With HSE06, we obtain for As2Cd3HgP3Sb3 (P1, triclinic) a volume of 26.4 Å³ per atom.
With r2SCAN+rVV10, we obtain for In2SeS (P212121) a volume of 25.4 Å³ per atom.
Calculations on ScRuNOF6 (Aea2) with optB86b-vdW yield a volume of 13.9 Å³ per atom.
With r²SCAN, we obtain for Ni3B (R-3c) a volume of 9.8 Å³ per atom. In experiments on Ni3B (Pnma), the volume is 9.48 Å³/atom (293 K, diffraction).
With r²SCAN, we obtain for ThCr2Si2-type As2BaPd2 (I4/mmm, tetragonal) a volume of 21.3 Å³ per atom.
With r²SCAN, we obtain for beta-H3KSi a volume of 16.0 Å³ per atom. In the lab, H3KSi (Pnma) shows a volume of 16.26 Å³/atom (diffraction).
With r²SCAN, we obtain for CN2Re3W4 (P-6m2, hexagonal) a volume of 12.2 Å³ per atom.
With r2SCAN+U, we obtain for CaCr3O4 (Pm-3n, cubic) a volume of 11.4 Å³ per atom.